First-principles data

Formula	Symmetry	Case	Method	Remark	Result	experiment
ZrCuSiP	P4/nmm	(100) surface, 5.3 Å film	LDA	-	density of states within about 0.2 eV of the Fermi level 0.793 states/eV per atom	-
Nb1 Rh7	Fm$\bar{3}$m	neutral vacancy on the Nb sublattice (V$_{\mathrm{Nb}}$), 32-atom cell, Nb-rich growth conditions	HSE06	doubtful: it includes the strain energy of another functional's geometry	defect formation energy 3.22 eV	-
As1 Cu1 O4 Tl2	P2$_1$	As-site Si (Si$_{\mathrm{As}}$), 1 out of 4	HSE06	-	lattice constant a 7.005 Å; lattice constant b 5.193 Å; lattice constant c 9.239 Å; mean distance from the doped site to its 4 nearest neighbours 1.641 Å; change in volume per atom 1.883 %	-
RhCu4Ag4	I4/mmm	-	HSE06	-	density of states within about 0.4 eV of the Fermi level 0.282 states/eV per atom; energy of mixing from RhCu8 and RhAg8 in the I4/mmm structure 81.10 meV/atom	-
WGaSe4	C2/m	-	PET-OMat-S+D3(BJ) (machine-learned potential)	-	volume 21.2 Å³/atom	-
Ag2 Al4 Cu1 Ir1	P3m1	-	PBEsol	-	density of states within about 0.4 eV of the Fermi level 0.245 states/eV per atom	-
rock-salt AmP	-	-	PBEsol	-	lattice constant a 5.632 Å	a = 5.711 Å
Mo8 Nb2 Ta1	C2/m	-	r²SCAN+rVV10	doubtful: it includes the strain energy of another functional's geometry	energy of formation -0.10 eV/atom	-